First-principles data

Calculations on iron monoboride (space group Cmcm, orthorhombic) with r²SCAN yield a mean linear thermal expansion at 300 K of 7.3 ppm/K, a mean linear thermal expansion from 300 to 1000 K of 9.0 ppm/K, a fully quasi harmonic thermal expansion at 300 K of 7.5 ppm/K, a mean Gruneisen parameter at 300 K of 1.44, a thermal pressure at 300 K of 5.4 MPa/K and a zero point swelling of 0.84 % of volume. Measurements on FeB (Pnma) find a linear thermal expansion coefficient of 9.5 10⁻⁶/K (approximate, up to about 100 C).

Calculations on MgNi₃B₂ (space group P6₄22, hexagonal) with r²SCAN yield a mean linear thermal expansion at 300 K of 9.3 ppm/K, a mean linear thermal expansion from 300 to 1000 K of 11.0 ppm/K, a fully quasi harmonic thermal expansion at 300 K of 9.7 ppm/K, an electrons part of thermal expansion of 0.1 ppm/K, a mean Gruneisen parameter at 300 K of 1.66 and a thermal pressure at 300 K of 5.6 MPa/K.

Calculations on Cu₂Nb₈O₂₁ (space group C2/m, monoclinic) with r²SCAN yield a mean linear thermal expansion at 300 K of 5.1 ppm/K, a mean linear thermal expansion from 300 to 1000 K of 6.3 ppm/K, a fully quasi harmonic thermal expansion at 300 K of 5.2 ppm/K, a mean Gruneisen parameter at 300 K of 1.18, a thermal pressure at 300 K of 3.3 MPa/K and a zero point swelling of 0.59 % of volume.

Calculations on X2-YSO (space group C2/c, monoclinic) with r²SCAN yield a mean linear thermal expansion at 300 K of 5.5 ppm/K, a mean linear thermal expansion from 300 to 1000 K of 6.7 ppm/K, a fully quasi harmonic thermal expansion at 300 K of 5.5 ppm/K, a mean Gruneisen parameter at 300 K of 0.73, a thermal pressure at 300 K of 1.6 MPa/K and a zero point swelling of 0.66 % of volume. Measurements on Y2SiO5 (C2/c) find a linear thermal expansion coefficient of 8 10⁻⁶/K (approximate value).

Calculations on Sc₂Se₂S (space group C2/m, monoclinic) with r²SCAN yield a mean linear thermal expansion at 300 K of 12.3 ppm/K, a mean linear thermal expansion from 300 to 1000 K of 13.0 ppm/K, a fully quasi harmonic thermal expansion at 300 K of 13.1 ppm/K, a mean Gruneisen parameter at 300 K of 1.21, a thermal pressure at 300 K of 2.0 MPa/K and a zero point swelling of 0.51 % of volume.

Calculations on dichromium nitride (space group P-31m, trigonal) with r²SCAN yield a mean linear thermal expansion at 300 K of 9.1 ppm/K, a mean linear thermal expansion from 300 to 1000 K of 11.1 ppm/K, a fully quasi harmonic thermal expansion at 300 K of 9.5 ppm/K, an electrons part of thermal expansion of 0.1 ppm/K, a mean Gruneisen parameter at 300 K of 1.42 and a thermal pressure at 300 K of 4.6 MPa/K. Measurements on it find a linear thermal expansion coefficient of 9.36 10⁻⁶/K (hexagonal).

With r²SCAN, we obtain for γ-TeO2 (space group P212121) a mean linear thermal expansion at 300 K of 16.9 ppm/K, a fully quasi harmonic thermal expansion at 300 K of 19.0 ppm/K, a mean Gruneisen parameter at 300 K of 0.65, a thermal pressure at 300 K of 1.3 MPa/K, a zero point swelling of 0.80 % of volume and a volume at 300 K of 16.14 Å³/atom. In the lab, TeO2 (P212121) shows a volume of 15.23 Å³/atom (diffraction). In the lab, TeO2 (amorphous) shows a linear thermal expansion coefficient of 15.5 10⁻⁶/K (glass, below glass transition). In the lab, TeO2 (paratellurite, P41212) shows a Grüneisen parameter of 0.9 (298 K).

Calculations on Sc₄Co₇Ge₆ (space group Im-3m, cubic) with r²SCAN yield a mean linear thermal expansion at 300 K of 11.5 ppm/K, a mean linear thermal expansion from 300 to 1000 K of 12.3 ppm/K, a fully quasi harmonic thermal expansion at 300 K of 12.2 ppm/K, an electrons part of thermal expansion of 0.1 ppm/K, a mean Gruneisen parameter at 300 K of 1.72 and a thermal pressure at 300 K of 4.7 MPa/K.